BeAl2P2 in P63/mmc
functional: MACE-MPA-0 (machine-learned potential)
remark: without LO-TO splitting
highest Γ-point phonon frequency: 376 cm⁻¹

Cd₄Cu₂S₅O in C2/m, #12
functional: DFT-r2SCAN
density of states N(E) averaged over approximately E_F ± 0.4 eV: 0.176 states/eV per atom

CsIF6 in R-3
functional: DFT-r2SCAN
optical absorption threshold at 10 per micron: 4.405 eV
reflectance (589 nm): 7.255 %
refractive index n (λ = 589 nm): 1.737
extinction coefficient at 589 nm: 0.000
refractive index n (λ = 193 nm): 1.653

Hg₄SSe₂Te in R3m, #160
functional: PET-MAD-S 1.6 (machine-learned potential)
lowest ω_opt(Γ) (< 0 if imaginary): 17.36 cm⁻¹

Zr₂SnC in P6₃/mmc, #194, lattice parameters set to Zr₂GeC values
functional: DFT-HSE06
aggregate Young's modulus Y (VRH): 295.1 GPa
elastic modulus C11: 323.1 GPa
elastic modulus C12: 127.9 GPa
elastic modulus C13: 151.9 GPa
elastic modulus C33: 374.7 GPa
elastic modulus C44: 151.9 GPa
expt.: unstrained Zr2SnC (P63/mmc): Young's modulus = 178 GPa

La₂Sb in I4/mmm, #139, ε_biax = +3.6% in the (001) plane, all other strains zero
functional: DFT-r2SCAN
avg. NN distance r_NN: 3.385 angstrom
shortest Sb–neighbor distance in the first coordination shell: 3.372 angstrom
longest Sb bond length in the first coordination shell: 3.490 angstrom

Mn₂AlZn in P4/mmm, #123
functional: DFT (LDA)
enthalpy of formation: 0.03 eV per atom

C8H4P2 in P21/c
functional: rVV10
remark: doubtful: it relaxed to a cell whose proportions differ from the given one's by over 8%
computed direct gap E_g,dir: 1.754 eV